Computed values

At the PBEsol level, rhombohedral SrHfP2 in R-3m (at 1 GPa) shows a change in volume of -1.167 %.

At the PBE level, orthorhombic AuAg3In3Ga in Amm2 (-1% biaxial strain in the (010) plane) shows a calculated band gap of 0.00 eV.

At the SevenNet-0 (machine-learned potential) level, L10 NiFe in P4/mmm (+1.5% uniaxial strain along [100]) shows a volume of 11.4 Å³ per atom. In the lab, unstrained NiFe (P4/mmm) shows a volume of 11.49 Å³/atom (diffraction).

According to PBE, Li2SbNbO6 in R-3 has an energy of formation of -2.08 eV per atom.

According to GFN1-xTB (tight binding), trigonal ordered MoS1.25Se0.75 in P3m1 (+2% biaxial strain in the (0001) plane) (remark: doubtful: it relaxed to a cell whose proportions differ from the given one's by over 8%) has a volume of 19.4 Å³ per atom.

According to Stillinger-Weber (force field), trigonal ordered Hg0.5Zn0.5Se in P3m1 (+4.5% shear strain between [11-20] and [1-100]) has an energy relative to the unstrained cell of 4.210 meV/atom and a shear stress of 1.157 GPa.

According to r²SCAN, cubic tetramanganese nitride (Mn4N) in Pm-3m has a density of states within about 0.2 eV of the Fermi level of 0.843 states/eV per atom, a spin polarisation near the Fermi level of -65.58 % and a largest spin moment on one atom of 3.900 μB. Experiment gives it an ordered moment of 3.53 μB (ε, for Mn, 300 K, corner site Mn I (0,0,0), neutron diffraction).

At the rev-vdW-DF2 level, α-mercurous molybdate shows a volume of 16.5 Å³ per atom.